Computed values

Crystal; Space group; Case; Method; Remark; Result; observed
Ti₈C₃N; #21; -; AM05; -; density of states within about 0.4 eV of the Fermi level 0.657 states/eV per atom; -
MgCdGe2As4; I-4; -; PBEsol; -; energy of formation -0.14 eV/atom; -
half-Heusler ScAuSn; F-43m; -; PBEsol; -; "shear modulus (Hill average) 49.82 GPa; Young's modulus (Hill average) 128.5 GPa; elastic constant C11 150.7 GPa; elastic constant C12 77.15 GPa; elastic constant C44 61.04 GPa; Poisson's ratio (Hill average) 0.289"; -
In₅P₂AsSb₂; #8; -; r2SCAN; -; "lattice constant a 7.600 Å; lattice constant b 4.388 Å; lattice constant c 18.15 Å"; -
YAlO₃; #167; -; PBE; doubtful: the cell is unstable against strain in DFT; "elastic constant C11 250.5 GPa; elastic constant C12 264.9 GPa; elastic constant C13 84.76 GPa; elastic constant C33 348.7 GPa; elastic constant C44 110.9 GPa"; -
SiP; -; 2D sheet; PBE+D4; -; electron affinity 3.89 eV; -
ZnGeN₂(112̄0) slab; #160; film thickness 4.8 Å; PBE; -; electron affinity 5.05 eV; -
PtS(101) slab; #131; film thickness 18.3 Å; PBE0@PBE; -; calculated band gap 2.10 eV; bulk PtS (P42/mmc): optical gap 1.4 eV (at an unstated temperature, by diffuse reflectance)
HfZrSi₂O₈; #119; neutral point defect Liᵢ, 36-atom simulation cell, with respect to the elemental phases; PET-OMat-S (machine-learned potential); -; defect formation energy -0.64 eV; -
CaRh2; Fd-3m; Pt substituting for Rh, 1 in 16; PBEsol; doubtful: it includes the strain energy of another functional's geometry; substitution energy -1.04 eV; -
zincblende InSb(110) slab; #216; film thickness 7.0 Å; r2SCAN; -; ionization energy 4.80 eV; ionisation energy 4.77 eV (single crystal, (110) face, 300 K, p-type, 5e14 cm-3, photoelectric emission)
GaAl₅N₆; #8; point defect O_N (site 2 of 6), 1 in every 18 substituted; PBEsol; doubtful: it includes the strain energy of another functional's geometry; substitution energy 0.02 eV; -
hexagonal GeO₂(0001) slab; -; film thickness 9.5 Å; PBE+D3(BJ); -; ionization energy 8.20 eV; -
Li₂TiO₃(010) slab; #71; film thickness 5.9 Å; PBEsol+U; -; ionization energy 4.86 eV; -
Mo2S3Se; Pmn21; neutral Se vacancy, 24-atom cell; PBE+D3(BJ); -; "mean outward shift of the defect site's first shell of neighbours -0.046 Å; largest shift of a host atom 0.053 Å"; -
La₅Pb₃Cl; #193; point defect Si_Pb, 1 in every 12 substituted; r2SCAN+rVV10; -; calculated gap between filled and empty levels 0.000 eV; -
Hf₄C₃N; #221; point defect O_C, 1 in every 12 substituted; PBEsol; doubtful: it includes the strain energy of another functional's geometry; substitution energy -3.73 eV; -
SrZrGaSb(010) slab; #38; film thickness 4.2 Å; PET-MAD-S 1.6 (machine-learned potential); -; surface energy 1.22 J/m2; -
AuCuSn₈; #21; point defect Sb_Sn (site 2 of 2), 12.5% Sb substitution; PBEsol; -; "lattice constant a 6.400 Å; lattice constant b 11.73 Å; lattice constant c 6.445 Å; mean distance from the doped site to its 4 nearest neighbours 2.952 Å; change in volume per atom 0.245 %"; -
CrAlO₂Cl₂; #25; -; LDA; -; largest spin moment on one atom 3.061 μB; -
CdHgSSe; R3m; (11-20) surface, 6.5 Å film; PBE+D3; -; electron affinity 4.40 eV; -
Ru₂Br₃I₃; #38; point defect Cl_I (site 2 of 2), 1 in every 12 substituted; PBE+D3(BJ); -; substitution energy -0.30 eV; -
Ag₂S; #63; -; vdW-DF-cx; -; calculated band gap 1.15 eV; Ag2S (low-temperature monoclinic, P21/c): band gap 1.0 eV (298 K)
Co₂FeSi; #225; neutral point defect Va_Co, 32-atom supercell; PBE; -; "net spin moment of the cell 41.45 μB; largest spin moment on one atom 2.802 μB"; -